Computed values

## NaAl2S3I in Cm
PBEsol results
formation enthalpy: -1.10 eV per atom

## BiLuC3N6 in R3, -2% biaxial strain in the (0001) plane
LAK results
remark: doubtful
hole eff. mass (directional harmonic avg.): 1.984 m_e

## SnSTe in R-3m
r²SCAN+rVV10 results
formation enthalpy: -0.28 eV per atom

## Au2CoSc3 in P4/mmm
TPSS results
magnetic moment per atom: 0.09 μB per atom

## ZnWV in P3m1, -1% biaxial strain in the (11-20) plane
r2SCAN results
cell volume per atom: 14.2 Å^3/atom

## chromium (Cr) in Im-3m, -1% biaxial strain in the (001) plane
PBEsol results
DOS near E_F (about ±0.2 eV): 0.690 states/eV per atom
mean Fermi velocity ⟨v_F⟩: 5.364 10⁵ m/s
ΔE vs. the undeformed cell: 4.738 meV per atom
mean in-plane normal stress in the tension-positive convention: -6.072 GPa

## Al2TiBa3O9 in P-3m1
TPSS results
remark: doubtful: it includes the strain energy of another functional's geometry
formation enthalpy: -2.82 eV per atom

## B2 AlIr
revTPSS results
cell volume per atom: 13.4 Å^3/atom

## TaMoS2Se2 in P-6m2, on the lattice of MoVS2Se2
SCAN results
DOS near E_F (about ±0.2 eV): 0.475 states/eV per atom

## SnSr3Se in Pm-3m
r2SCAN results
cell volume per atom: 38.9 Å^3/atom

## β-V2O5 in P21/m, +1% biaxial strain in the (001) plane
r²SCAN+D3(BJ) results
maximum first-shell V–neighbour separation r_max: 1.874 angstrom
lattice strain Δd/d_0 of the (001) planes: -1.126 %

## C4H6O2 in Fdd2, at 8 GPa
HSEsol results
theoretical bandgap: 5.87 eV

## YIr2In in P63/mmc
MACE-MPA-0 (machine-learned potential) results
cell volume per atom: 20.0 Å^3/atom

## molybdenum mononitride (MoN) in P63/mmc, -1% biaxial strain in the (11-20) plane
PBEsol results
DOS near E_F (about ±0.2 eV): 0.371 states/eV per atom
ΔE vs. the undeformed cell: 4.974 meV per atom
mean in-plane normal stress in the tension-positive convention: -8.254 GPa

## Ti3TaC2Ge2 in Pmm2, +1.6% uniaxial strain along [001]
PBEsol results
remark: doubtful: the average over energy may be far from the value at the Fermi level itself, and can even change the other way
DOS near E_F (about ±0.2 eV): 0.588 states/eV per atom

## Nb2CrMn3Ir6 in C2/m
PET-OMat-S (machine-learned potential) results
cell volume per atom: 14.3 Å^3/atom

## KCsH2Br4 in I422
r2SCAN results
remark: doubtful
hole eff. mass (directional harmonic avg.): 1.178 m_e

## SiGe3N4O2 in P1, +3% biaxial strain in the (001) plane
HSE06 results
cell volume per atom: 13.9 Å^3/atom

## ZnGaF5 in Immm, +1.5% uniaxial strain along [100]
r2SCAN results
electron effective mass: 0.45 m_e

## Al4N2AsSb in P3m1
LDA results
DOS near E_F (about ±0.2 eV): 0.271 states/eV per atom

## C7H7NO2Te4 in P21/c
LDA results
hole eff. mass (directional harmonic avg.): 1.462 m_e

## magnesium thioaluminate (MgAl2S4) in R-3m
rev-vdW-DF2 results
theoretical E_g^dir: 2.068 eV
lab value: MgAl2S4 (Pnma): band gap = 4.33 eV (single crystal, 13 K, optical absorption)

## MnSrNa2P2O8 in P-3m1
PBEsol results
formation enthalpy: -2.41 eV per atom

## HgTlNO3Cl2 in P63/mmc
SG4 results
remark: doubtful: it relaxed to a cell whose proportions differ from the given one's by over 8%
electron effective mass: 1.25 m_e

## SrHOF in P63mc, +1.5% shear strain between [1-100] and [11-20]
PBEsol results
ΔE vs. the undeformed cell: 0.180 meV per atom
shearing stress: 0.292 GPa

## C28H32CdO9 in C2, at 1.5 GPa
r²SCAN+D3(BJ) results
theoretical E_g^dir: 2.991 eV

## ZnGa2SeTe3 in C2
r2SCAN results
cell volume per atom: 29.1 Å^3/atom

## SnZn2SiO6 in R3
SevenNet-l3i5 (machine-learned potential) results
bulk elastic modulus: 197 GPa

## GeBiTe3 in P-31m
rev-vdW-DF2 results
cell volume per atom: 33.8 Å^3/atom

## Ga2CuAsS2 in I-4m2
PBEsol results
Voigt–Reuss–Hill shear modulus: 37.93 GPa
Young's modulus (Voigt–Reuss–Hill average): 98.08 GPa
second-order elastic constant C11: 142.0 GPa
second-order elastic constant C12: 33.86 GPa
second-order elastic constant C13: 62.12 GPa
second-order elastic constant C33: 110.6 GPa

## NiSr2SeO6 in I4/m, on the lattice of Sr2NiTeO6
r2SCAN results
⟨d_NN⟩: 2.029 angstrom
mean distance between the selenium site and the 6 closest atoms: 1.844 angstrom

## BiSrSbB2O7 in R3
HSE06 results
theoretical E_g^dir: 4.005 eV
hole eff. mass (directional harmonic avg.): 1.319 m_e